Computed values

Na2In2SiS6 [Cc], on the r2SCAN structure by evGW0 => theoretical least direct gap 4.39 eV [experimental value: band gap 3.27 eV (monoclinic)]
Ca2MgSi2O7 [No. 113] by DFT-r2SCAN => theoretical least direct gap 5.71 eV
InCl3 [No. 12] by DFT-PBEsol => theoretical least direct gap 3.72 eV
Li2In2GeS6 [No. 9], single point on the r2SCAN geometry by G₀W₀@PBE => theoretical least direct gap 3.50 eV [experimental value: band gap 3.45 eV (powder)]
γ-Bi2WO6, single point on the r2SCAN geometry by DFT-HSE06 => theoretical least direct gap 3.37 eV
tetragonal TlInTe2 [No. 140], after r2SCAN+rVV10 structural relaxation by r²SCANh => theoretical least direct gap 1.33 eV
LiOH [No. 129] by optB88-vdW => theoretical least direct gap 4.23 eV
Cs2CuCl4 [No. 62] by r²SCAN+D3 => theoretical least direct gap 0.73 eV
sillenite-type Bi12GeO20, single point on the r2SCAN geometry by CAM-B3LYP => theoretical least direct gap 6.84 eV
double perovskite Ba2MgWO6 [Fm-3m] by DFT-PBEsol => theoretical least direct gap 2.97 eV
orthorhombic perovskite LaScO3, single point on the r2SCAN geometry by r²SCANh => theoretical least direct gap 5.51 eV [experimental value: band gap 6.0 eV (onset of optical conductivity)]
α-TeO2 [No. 92], single point on the r2SCAN geometry by CAM-B3LYP => theoretical least direct gap 7.17 eV [experimental value: smallest direct gap 3.79 eV (alpha-TeO2 (paratellurite), powder, diffuse reflectance spectroscopy)]
In2Te3 [No. 44], after r2SCAN+rVV10 structural relaxation by HSE06 with spin-orbit coupling => theoretical least direct gap 0.85 eV [experimental value: In2Te3 (F-43m): smallest direct gap 1.14 eV (298 K)]
vacancy-ordered double perovskite Cs2TeBr6 [No. 225], after r2SCAN+rVV10 structural relaxation by DD-RSH-CAM with spin-orbit coupling => theoretical least direct gap 3.59 eV
rocksalt HoN by HSE06+D3 (remark: 4f levels left out) => theoretical least direct gap 1.25 eV [experimental value: HoN (Fm-3m): smallest direct gap 1.48 eV (film, optical spectroscopy)]
MgBr2 [No. 164] by PBE0 => theoretical least direct gap 6.48 eV [experimental value: band gap 8.2 eV]
ZnMoO4 [P-1] by r²SCAN0 => theoretical least direct gap 6.45 eV [experimental value: optical gap 3.96 eV (roughly, as the cut-off of a 2 mm thickness, at an unstated temperature, by optical transmission, on a single crystal)]
Li2PbGeS4 [No. 121], single point on the r2SCAN geometry by DFT-HSE06 => theoretical least direct gap 3.09 eV
SnGeS3 [No. 14] by r²SCAN0 => theoretical least direct gap 3.41 eV [experimental value: band gap 2.23 eV]
iodargyrite (AgI) by HSE06+D3 => theoretical least direct gap 2.52 eV [experimental value: band gap 2.8 eV (wurtzite, 300 K)]
WCl4 [C2/m] by HSE06+D3 => theoretical least direct gap 1.27 eV
H4B2O4 [No. 14] by DFT-r2SCAN => theoretical least direct gap 5.20 eV
defect chalcopyrite HgGa2Se4 [I-4] by revTPSS => theoretical least direct gap 1.10 eV [experimental value: smallest direct gap 1.95 eV (thiogallate, 300 K, optical)]
Bi2Mo3O12 [No. 14], single point on the r2SCAN geometry by r²SCANh => theoretical least direct gap 3.61 eV [experimental value: band gap 2.88 eV]
PbSiO3 [No. 13] by B3LYP => theoretical least direct gap 4.75 eV
Ba2YbTaO6 [Fm-3m] by PBE0 => theoretical least direct gap 5.80 eV
Na2Zn3(SeO3)4 [C2/c], on the r2SCAN structure by LC-ωPBE => theoretical least direct gap 10.71 eV
BaSnS2 [No. 14], after r2SCAN+rVV10 structural relaxation by G₀W₀@HSE06 => theoretical least direct gap 3.07 eV [experimental value: band gap 2.4 eV (monoclinic)]
RbBiGeS4 [No. 14], after r2SCAN+rVV10 structural relaxation by r²SCAN0 => theoretical least direct gap 3.58 eV
TbIG (Tb3Fe5O12) by DFT-HSE06 (remark: 4f levels left out) => theoretical least direct gap 3.32 eV
rutile TiO2 by r²SCAN0 => theoretical least direct gap 4.50 eV [experimental value: smallest direct gap 3.2 eV (rutile)]
NaCaB5O6(OH)6·5H2O [No. 2] by HSEsol => theoretical least direct gap 7.14 eV